First-principles data

| compound | space group | measured | method | remark | result |
|---|---|---|---|---|---|
| calcite calcium carbonate | R-3c, No. 167 | bulk modulus = 74.8 GPa (calcite, isotropic polycrystal average) | PET-OMAD, Reuss's bound at 300 K, on a structure that the potential relaxed and DFT didn't | - | compression modulus 71 GPa |
| β-disodium disulfide | P63/mmc, No. 194 | Na2S2 (R-3m): volume = 26.23 Å³/atom (diffraction) | vdW-DF-cx | - | atomic volume 22 Å^3/atom |
| GdScS3 | Pnma | volume = 21.24 Å³/atom (diffraction) | DFT (LDA) | - | atomic volume 20 Å^3/atom |
| double perovskite cesium sodium iron chloride | Fm-3m, No. 225 | - | r2SCAN+D4 | with HSE06's ε∞ | highest vibrational frequency at Γ including longitudinal-transverse optical splitting 298 cm⁻¹ |
| rhombohedral nickel subsulphide | R32, No. 155 | - | hybrid DFT (HSE06) | - | local spin moment on Ni 0.00 μ_B |
| B2 MgAg | Pm-3m | volume = 17.64 Å³/atom (diffraction) | HSE06+D3 | - | atomic volume 17 Å^3/atom |
| seligmannite (PbCuAsS3) | - | a = 7.636, b = 8.081, c = 8.747 Å (diffraction, on the paper's own axes) | PBE0 | - | lattice parameter a 7.636 angstrom; lattice parameter b 8.177 angstrom; c lattice constant 9.029 angstrom |
| rock-salt CaSe | Fm-3m | formation enthalpy = -88 kcal/mol (298 K) | r2SCAN+D4 | - | formation enthalpy -2.3 eV/atom |